Computed values

perovskite InLaO3
functional: r²SCAN+rVV10
volume: 13 Å³ per atom
expt.: volume = 13.97 Å³/atom (295 K, diffraction)

InPdRuZn in F-43m
functional: r²SCAN+rVV10
volume: 15 Å³ per atom

SrPa2O6 in I4/mmm
functional: r2SCAN
volume: 14 Å³ per atom

Br4CdPb in I4_1/a
functional: r²SCAN+rVV10
volume: 31 Å³ per atom